{"formula": "cubic LuIn3", "sg": "Pm-3m", "xc": "LDA", "remark": "doubtful", "⟨vF⟩ [10⁵ m/s]": 7.143}
{"formula": "α-NiS", "sg": "P63/mmc", "case": "-1.6% uniaxial strain along [1-100]", "xc": "r2SCAN", "remark": "doubtful", "⟨vF⟩ [10⁵ m/s]": 3.198}
{"formula": "hcp Rb", "sg": "P63/mmc", "xc": "r2SCAN", "remark": "doubtful", "⟨vF⟩ [10⁵ m/s]": 7.548}
{"formula": "trigonal Au2PdIn", "sg": "P3m1", "xc": "LDA", "remark": "doubtful", "⟨vF⟩ [10⁵ m/s]": 7.841}
{"formula": "hexagonal close-packed Re", "case": "+1.2% biaxial strain in the (0001) plane", "xc": "AM05", "remark": "doubtful", "⟨vF⟩ [10⁵ m/s]": 4.767}
{"formula": "trigonal AuAg2In", "sg": "P3m1", "xc": "PBEsol", "remark": "doubtful", "⟨vF⟩ [10⁵ m/s]": 11.66}
{"formula": "cubic ReO3", "sg": "Pm-3m", "xc": "PBEsol", "⟨vF⟩ [10⁵ m/s]": 8.795, "Drude ħω_p (rms average over x, y and z) [eV]": 5.811, "directionally averaged resistivity–mean free path product [10⁻¹⁶ Ω m²]": 13.03, "experiment": "plasma energy 5.5 eV (by Drude analysis of optical data, on a bulk sample)"}
{"formula": "B2 CoAl", "case": "+2% uniaxial strain along [001]", "xc": "optB88-vdW", "remark": "doubtful", "⟨vF⟩ [10⁵ m/s]": 2.836}
{"formula": "hexagonal YGa2", "sg": "P6/mmm", "case": "-2.25% biaxial strain in the (11-20) plane", "xc": "PBEsol", "⟨vF⟩ [10⁵ m/s]": 6.119, "Drude ħω_p (rms average over x, y and z) [eV]": 4.928, "directionally averaged resistivity–mean free path product [10⁻¹⁶ Ω m²]": 14.05, "energy difference ΔE with respect to the unstrained lattice [meV atom⁻¹]": 10.97, "average in-plane stress (tensile positive) [GPa]": -3.956}
{"formula": "CuIr", "sg": "P-6m2", "xc": "LDA", "remark": "doubtful", "⟨vF⟩ [10⁵ m/s]": 3.108}
{"formula": "cubic ZnIn2", "sg": "Fm-3m", "xc": "PBE+SOC", "remark": "doubtful", "⟨vF⟩ [10⁵ m/s]": 13.07}
{"formula": "hexagonal TiS", "sg": "P-6m2", "xc": "r2SCAN+rVV10", "⟨vF⟩ [10⁵ m/s]": 2.534}